DFT results

cubic CoPt (space group Pm-3m, cubic) by r2SCAN+rVV10 (remark: without LO-TO splitting) -> highest phonon wavenumber at q = 0 (without LO–TO splitting) 202 1/cm
hexagonal-diamond germanium, shear strain of +3.6% between the [11-20] and [0001] directions by DFT (PBE) (remark: without LO-TO splitting) -> highest phonon wavenumber at q = 0 (without LO–TO splitting) 282 1/cm; vs observed: unstrained Ge (4-layer polytype, P63/mmc): highest zone-centre phonon 299 cm⁻¹ (powder, Raman)
α-cristobalite SiO2 (space group P41212), -2% uniaxial strain along [001] by DFT (PBEsol) (remark: without LO-TO splitting) -> highest phonon wavenumber at q = 0 (without LO–TO splitting) 1174 1/cm; vs observed: unstrained SiO2 (P41212): highest zone-centre phonon 1196 cm⁻¹ (powder, infrared spectroscopy)
hexagonal TiSiC2 (space group P63mc, hexagonal) by DFT (PBE) (remark: without LO-TO splitting) -> highest phonon wavenumber at q = 0 (without LO–TO splitting) 782 1/cm
tetragonal cerium(IV) oxide (space group P42/mnm, tetragonal) by DFT (LDA) (remark: without LO-TO splitting) -> highest phonon wavenumber at q = 0 (without LO–TO splitting) 654 1/cm; vs observed: CeO2 (cubic fluorite, Fm-3m): highest zone-centre phonon 464 cm⁻¹ (ceramic, 300 K, Raman scattering)
Y6AlGaN8 (space group C2/m) by SevenNet-l3i5 (machine-learned potential) (remark: without LO-TO splitting) -> highest phonon wavenumber at q = 0 (without LO–TO splitting) 587 1/cm
alpha-SnO (space group P4/nmm) by PBE+D3(BJ) (remark: without LO-TO splitting) -> highest phonon wavenumber at q = 0 (without LO–TO splitting) 452 1/cm
rhombohedral CdZnSe2 (space group R3m, rhombohedral), +3% biaxial strain parallel to (0001), zero out-of-plane strain by DFT (PBEsol) (remark: without LO-TO splitting) -> highest phonon wavenumber at q = 0 (without LO–TO splitting) 197 1/cm
Hg2SeTe (space group P3m1), on the lattice of Cd2SeTe by DFT (PBE) (remark: without LO-TO splitting) -> highest phonon wavenumber at q = 0 (without LO–TO splitting) 155 1/cm
rhombohedral Ge2SSe (space group R-3m, rhombohedral) by DFT (PBEsol) (remark: without LO-TO splitting) -> highest phonon wavenumber at q = 0 (without LO–TO splitting) 199 1/cm
cubic In3BP4 (space group P-43m, cubic) by DFT (PBEsol) (remark: without LO-TO splitting) -> highest phonon wavenumber at q = 0 (without LO–TO splitting) 543 1/cm
orthorhombic SnW2O8 (space group Cmmm, orthorhombic) by CHGNet 0.3.0 (machine-learned potential) (remark: without LO-TO splitting) -> highest phonon wavenumber at q = 0 (without LO–TO splitting) 839 1/cm
rhombohedral RbLaS2 (space group R-3m, rhombohedral), (0001) biaxial strain, ε = -2% by PET-OMat-S (machine-learned potential) (remark: without LO-TO splitting) -> highest phonon wavenumber at q = 0 (without LO–TO splitting) 243 1/cm
trigonal Cd3MgZn2O6 (space group P31m, trigonal) by DFT (r2SCAN) (remark: without LO-TO splitting) -> highest phonon wavenumber at q = 0 (without LO–TO splitting) 558 1/cm
trigonal GaAl2 (space group P-3m1, trigonal) by DFT (PBE) (remark: without LO-TO splitting) -> highest phonon wavenumber at q = 0 (without LO–TO splitting) 258 1/cm
tetragonal LaOBiS2 by PBE+D3(BJ) (remark: without LO-TO splitting) -> highest phonon wavenumber at q = 0 (without LO–TO splitting) 493 1/cm
trigonal Ag5CuSn6 (space group P-3m1, trigonal) by DFT (PBEsol) (remark: without LO-TO splitting) -> highest phonon wavenumber at q = 0 (without LO–TO splitting) 210 1/cm
cubic caesium antimonide, (110) biaxial strain, ε = +1.6% by DFT (PBE) (remark: without LO-TO splitting) -> highest phonon wavenumber at q = 0 (without LO–TO splitting) 65 1/cm
orthorhombic SnHfSi2O8 (space group Cmmm, orthorhombic), in the unit cell of SnGeSi2O8 by DFT (PBE) (remark: without LO-TO splitting) -> highest phonon wavenumber at q = 0 (without LO–TO splitting) 924 1/cm
trigonal AlYO3 (space group P3m1, trigonal) by MACE-MPA-0 (machine-learned potential) (remark: doubtful: it relaxed to a cell whose proportions differ from the given one's by over 8%; without LO-TO splitting) -> highest phonon wavenumber at q = 0 (without LO–TO splitting) 746 1/cm
Tl2Cd2Cl3I3 (space group P-4m2) by PET-OMat-S (machine-learned potential) (remark: without LO-TO splitting) -> highest phonon wavenumber at q = 0 (without LO–TO splitting) 253 1/cm
thortveitite-type In2Ge2O7 (space group C2/m), -0.5% uniaxial strain along [001] by PET-OMat-S (machine-learned potential) (remark: without LO-TO splitting) -> highest phonon wavenumber at q = 0 (without LO–TO splitting) 956 1/cm
tetragonal WMoCuAl5 (space group P4/mmm, tetragonal) by SevenNet-l3i5 (machine-learned potential) (remark: without LO-TO splitting) -> highest phonon wavenumber at q = 0 (without LO–TO splitting) 347 1/cm
monoclinic HfMoV2O8 (space group P2, monoclinic) by CHGNet 0.3.0 (machine-learned potential) (remark: without LO-TO splitting) -> highest phonon wavenumber at q = 0 (without LO–TO splitting) 675 1/cm